First-principles data

the study of adsorption in HSE06+D4 (starting from r2SCAN's structures) run on Cu4GeSiS6 (Pc), (010) facet, slab: large (remark: at this coverage) finished: HSE06-D4 Ead of H = 0.34 eV
r2SCAN+rVV10 run on AgCs2Cl3 (Pnma) finished: interband spacing to the next-higher band at the electron band edge = 0.71 eV, closest approach in energy of the top valence band to the next lower band around the VBM = 0.00 eV, mh* along the lightest direction = 2.86 mₑ, largest principal effective mass of holes = 27.93 mₑ, energy separation between the VBM and the opposite-spin valence band edge = 0.00 eV, splitting between the top two valence bands at the VBM = 0.05 eV
DFT-HSE06 run on Na11LiNb4O17 (Cm) finished: calculated bandgap = 5.03 eV
DFT-r2SCAN run on SnNi6W (Pmm2) finished: calculated bandgap = 0.00 eV
DFT-r2SCAN run on MgAcSi (P4/nmm) finished: largest local moment = 0.23 μ_B, magnetization = 0.11 T, abs((N_↑ − N_↓)/(N_↑ + N_↓)) at EF = 8 %
DFT-r2SCAN run on Cr3K2S6 (C2/m) (remark: the magnetic order is undecided) finished: net spin moment = 0.73 μB per atom
DFT-r2SCAN run on MgTiRuPt (F-43m), (110) surface finished: surface energy γ = 2.19 J m-2
r2SCAN+rVV10 run on Ag2BeSiSe2S2 (P1) finished: shear modulus = 19 GPa, Young modulus = 53 GPa
r2SCAN+rVV10 run on C (Fd-3m) finished: mean atomic volume = 5.6 Å^3/atom [experimental value: volume = 5.67 Å³/atom (diffraction)]
DFT-r2SCAN run on V2Mg3O8 (R-3m), (12-32) facet (remark: perhaps lowered by a distortion) finished: surface energy γ = 1.19 J m-2
DFT-r2SCAN run on CuPt7Y6 (R-3), (3-2-12) facet finished: vacuum work function = 3.48 eV
HSE06 with spin-orbit coupling run on MgCa4TeSe4 (I4/m) finished: calculated bandgap = 2.72 eV